Within SCAN, YNbCoNi (Amm2) (at 6 GPa) is found to have a density of electronic states g(E) within roughly 0.2 eV on either side of the Fermi level of 0.732 states/eV per atom and an average band velocity magnitude at EF of 3.170 10⁵ m/s.
Within EAM (force field), TaMo (Cmmm, orthorhombic) is found to have a volume of 16.7 A^3/atom.
Lu2Sc2Si3 (P-6m2, hexagonal) (under an applied pressure of 6 GPa) was studied in PBEsol, where its length of lattice vector a equals 4.384 angstrom, its unit-cell edge length c equals 9.531 angstrom, its ρ equals 5.486 g cm⁻³, its mean nearest-neighbour (NN) spacing equals 2.556 angstrom, its shortest bond length from Si to its first coordination sphere equals 2.396 angstrom and its maximum first-shell bond length around silicon equals 2.620 angstrom.
When NbAs (tetragonal, I41md) is measured, the bulk modulus is 179.6 GPa (powder, 300 K, high-pressure XRD). Within PBE, NbAs (I4_1md, tetragonal) (at the lattice parameters of NbP) is found to have a bulk elastic modulus of 251 GPa.
A free-standing 2D crystal of CdS was studied in PBEsol, where its electron effective mass m* equals 0.50 mₑ.
Within PBE+D3(BJ), CdSn5O6 (Pmm2, orthorhombic) (-3% (001) biaxial strain) is found to have a density of electronic states g(E) within roughly 0.4 eV on either side of the Fermi level of 0.130 states/eV per atom, an E_strained − E_unstrained of 16.48 meV atom⁻¹ and a half-trace of the in-plane stress tensor (compression negative) of -5.502 GPa.
Within PBEsol, ordered W0.5Mo0.5O3 (P2_1, monoclinic) (+2.4% (001) biaxial strain) is found to have a calculated E_gap of 1.17 eV.
Within PBEsol, RuO2 (P4_2/mnm, tetragonal) (+1% [001] uniaxial strain, lateral dimensions fixed) is found to have a lowest q = 0 optical phonon frequency ν_opt (minus sign if imaginary) of 187.2 1/cm.
MoSeTe (P-6m2, hexagonal) (+2% (0001) biaxial strain, out-of-plane dimension fixed) was studied in PBE+D3(BJ), where its E_strained − E_unstrained equals 9.826 meV atom⁻¹ and its half-trace of the in-plane stress tensor (compression negative) equals 3.588 GPa.
BiSbSe2Te (R3m, rhombohedral) was studied in LDA, where its modulus of rigidity (Hill average) equals 28.45 GPa, its Hill-averaged Young's modulus equals 71.02 GPa, its elastic modulus C11 equals 93.17 GPa, its elastic modulus C12 equals 27.68 GPa and its elastic modulus C13 equals 31.96 GPa.
Within HSE06@PBE, HfZrN2O (Cm, monoclinic) (+1.5% (010) biaxial strain) is found to have a calculated E_gap of 3.04 eV.
Within MACE-MPA-0 (machine-learned potential), InAl3SbAs3 (Cm) is found to have a formation energy from the elements of -0.33 eV/atom.
Cd2SiGeO6 (R3) was studied in PET-MAD-S 1.6 (machine-learned potential), where its elastic modulus C44 equals 39.59 GPa, its polycrystalline Poisson's ratio ν (Hill average) equals 0.344, its longitudinal sound speed in the polycrystalline material equals 6.490 km s⁻¹, its transverse acoustic velocity vT in polycrystalline form equals 3.163 km s⁻¹ and its Debye temperature ΘD from the average sound velocity equals 478.4 K.
A free-standing 2D crystal of ordered W0.5Mo0.5Te2 (biaxial strain ε∥ = +2.4%) was studied in PBE, where its directionally averaged hole effective mass (harmonic mean) equals 0.481 mₑ, its E_strained − E_unstrained equals 13.65 meV atom⁻¹ and its average in-plane stress (tensile positive) equals 2.325 N/m.
Within PBE, Ga3Al2P5 (R3m) is found to have a calculated lowest direct bandgap of 1.733 eV.
Within PBE, ordered K0.5Li0.5Ta0.5Nb0.5O3 (C2, monoclinic) is found to have a calculated lowest direct bandgap of 3.803 eV.